Computed values

DFT (PBEsol) gives a 2D sheet of boron nitride (BN) (remark: without LO-TO splitting) a maximum zone-center phonon frequency (no LO-TO splitting) of 1359 cm^-1.
PBE+U predicts that a 2D sheet of InF2 has a density of states within about 0.4 eV of the Fermi energy of 0.285 states/eV per atom.
MACE-MPA-0 (machine-learned potential) gives NbTaV2O8 (Pm) (+1.5% biaxial strain in the (001) plane) an E_strained − E_unstrained of 3.819 meV atom⁻¹ and an average in-plane stress (tensile positive) of 3.510 GPa.
DFT (PBE) predicts that CaSc2SnO6 (R-3) has an E_f of -2.82 eV/atom.
rev-vdW-DF2 gives 1T-NbTe2 (P-3m1) a bulk modulus B of 37 GPa.
DFT (PBEsol) gives WTaAl10 (P312) a calculated Eg of 0.00 eV.
GW (G0W0@PBE) gives cubic ordered Al0.75Ga0.25N (Pm-3m, cubic) a calculated Eg of 3.34 eV. Experiment gives Al0.75Ga0.25N (alloy, wurtzite, P63mc) a band gap of 5.25 eV (film, 300 K, deep-UV photoluminescence).
DFT-LDA gives simple cubic arsenic a density of states within about 0.2 eV of the Fermi energy of 0.423 states/eV per atom, an average band velocity magnitude at EF of 16.00 10⁵ m/s, a G_Hill of 40.91 GPa, a Hill Young's modulus EH of 106.3 GPa, a Hill-averaged Poisson ratio of 0.299 and a polycrystalline P-wave velocity of 4.763 km/s. In experiments on As (R-3m), the Young's modulus is 75.8 GPa.
PBE+D3(BJ) predicts that trigonal ordered GaTe0.5Se0.5 (P-3m1, trigonal) (-1% biaxial strain in the (0001) plane) has a calculated Eg of 0.52 eV. Measurements on GaTe0.5Se0.5 (alloy, monoclinic, C2/m) find a band gap of 1.8 eV (nanostructure, photoluminescence).
DFT-LDA gives a 2D sheet of zirconium disulfide (ZrS2) an IP of 6.50 eV.
rigid-ion Morse (force field) gives GeSi3O8 (C2) a cell volume per atom of 14.5 Å³ per atom.
DFT (PBE) gives YGa2N3 (P-3m1) an effective mass of electrons of 0.28 mₑ.
PBE+SOC predicts that trigonal NbMoSSe3 (P3m1, trigonal) (+1% biaxial strain in the (0001) plane, other dimensions held) has a density of states within about 0.2 eV of the Fermi energy of 0.459 states/eV per atom.
r2SCAN+D3(BJ)-ATM gives rutile hafnium oxide (P42/mnm, tetragonal) a bulk modulus B of 230 GPa. When HfO2 (PbCl2 type, Pnma) is measured, the bulk modulus is 340 GPa.
PBE+U gives monoclinic Rb2Fe2Ge2O7 (Cm, monoclinic) a largest single-site spin moment (m_max) of 3.760 μB.
DFT (PBE) gives face-centered cubic nickel a bulk modulus B of 197 GPa. Experimentally, Ni (Fm-3m) has a bulk modulus of 183 GPa (fcc, polycrystal).
r2SCAN+rVV10 predicts that hexagonal ordered W0.5Mo0.5Te2 (P-6m2, hexagonal) has a cell volume per atom of 25.7 Å³ per atom.
DFT (PBEsol) gives trigonal YGaN2 (P3m1, trigonal) a cell volume per atom of 14.6 Å³ per atom.
SCAN predicts that trigonal SrMg2Sb2 (P-3m1, trigonal) has a harmonic average of the effective mass of holes over crystal directions of 0.251 mₑ.
DFT (PBE) predicts that covellite CuS (P63/mmc) (+1.2% uniaxial strain along [0001]) has a cell volume per atom of 17.4 Å³ per atom. When unstrained CuS (P63/mmc) is measured, the volume is 17.01 Å³/atom (diffraction).
RPBE predicts that HfTiO4 (Pnc2) (-2.4% biaxial strain in the (001) plane) has a cell volume per atom of 11.5 Å³ per atom.
DFT (PBEsol) predicts that anti-Ruddlesden–Popper Ba4As2O (+2.4% biaxial strain in the (100) plane) has a harmonic average of the effective mass of holes over crystal directions of 0.263 mₑ, an E_strained − E_unstrained of 10.56 meV atom⁻¹ and an average in-plane stress (tensile positive) of 2.099 GPa.
DFT (PBEsol) gives trigonal Ru2Ir5Co5 (P3m1, trigonal) (+1% biaxial strain in the (10-10) plane) a c of 24.96 angstrom, a ρ of 15.80 g/cm^3, an average distance from each atom to its closest neighbor of 2.540 angstrom, a shortest bond length from Co to its first coordination sphere of 2.448 angstrom, a longest Co–X distance (X = first-shell neighbor) of 2.684 angstrom and a strain component in the direction normal to (10-10) of -0.637 %.
vdW-DF-C09 predicts that trigonal ordered In0.5Ga0.5N (P3m1, trigonal) (at 8 GPa) (remark: without LO-TO splitting) has a maximum zone-center phonon frequency (no LO-TO splitting) of 683 cm^-1.